| Crystal | Symmetry | System | Method | Formation energy [eV/atom] | experimental value |
|---|---|---|---|---|---|
| dititanium nitride (Ti2N) | P-31m, no. 162 | - | r²SCAN | -1.39 | Ti2N (P42/mnm): formation enthalpy -397.4 kJ/mol, or -1.373 eV/atom (handbook value quoted as experimental) |
| Cu12TaO4(PO4)3 | P3m1, no. 156 | - | r²SCANh | -1.33 | - |
| BeAl2SiN4 | Pc, no. 7 | - | r²SCAN+rVV10 | -1.55 | - |
| Tb2TeS | P6_3/mmc, no. 194 | - | r²SCAN | -1.98 | - |
| V3SeCl7 | P63mc | - | r²SCAN | -1.52 | - |
| LaGdC4 | Cmmm, no. 65 | - | r²SCAN | -0.28 | - |
| MgAg3Au2 | R32 | - | r²SCAN | -0.21 | - |
| anti-Ruddlesden–Popper Ca4Bi2O | - | - | r²SCAN+rVV10 | -1.76 | - |
| Y6B | R-3, no. 148 | nonmagnetic calculation | r²SCAN | 0.05 | - |
| Zn3Al2Te6 | C2 | - | HSE06 | -0.60 | - |
| CaBiSe2F | P4/nmm, no. 129 | - | HSE06+D3 | -1.87 | - |
| Mg5VO6 | C2/m, no. 12 | - | HSE06 | -2.75 | - |
| Ti2PtSi2 | P4/mbm, no. 127 | - | r²SCAN | -0.94 | - |
| Ag16Ta15MoO48 | P1, no. 1 | - | r²SCAN | -2.18 | - |
| Zr2GeSiTe2 | P-4m2, no. 115 | - | r²SCAN+rVV10 | -0.91 | - |
| Dy3GaO6 | Cmc21 | - | r²SCAN | -3.49 | - |
| LaSc2O4 | Cmcm, no. 63 | - | r²SCAN+rVV10 | -3.66 | - |
| pyrite-type palladium diarsenide | - | - | r²SCAN+rVV10 | -0.36 | - |
| dysprosium diselenide (DySe2) | P4/nmm, no. 129 | - | r²SCAN+rVV10 | -1.84 | - |
| Zr15IrSi16 | C2, no. 5 | - | r²SCAN | -0.89 | - |
| BiP5 | Cmc2_1, no. 36 | - | r²SCAN+rVV10 | 0.08 | - |
| FeGa8Sn7F40 | C2 | - | r²SCAN | -2.67 | - |
| h-boron nitride | - | - | r²SCAN+rVV10 | -1.41 | formation enthalpy -60.7 kcal/mol (hexagonal, 298 K, combustion calorimetry) |
| silicon telluride (Si2Te3) | P-31m, no. 162 | - | r²SCAN+D4 | 0.00 | Si2Te3 (P-31c): formation enthalpy -18.3 kcal/mol (mass spectrometry of vapour) |
| CaFe2O4-type BaDy2O4 | - | - | r²SCAN | -3.61 | - |
| BiZn2VO6 | P-1, no. 2 | - | r²SCAN | -1.92 | - |
| Cd3Ta(H2PO3)8·4H2O | P1, no. 1 | - | r²SCAN+rVV10 | -1.43 | - |
| ErCuW2O8 | P2/c, no. 13 | - | r²SCAN | -2.48 | - |
| KBa4Sb3O | I4/mcm, no. 140 | - | r²SCAN+rVV10 | -1.58 | - |
| Bi5CuS8 | C2, no. 5 | - | r²SCAN | -0.40 | - |
| Y3C | C2/m, no. 12 | - | optB86b-vdW | -0.23 | - |
| Nb3BeC | Cmcm, no. 63 | - | r²SCAN | -0.44 | - |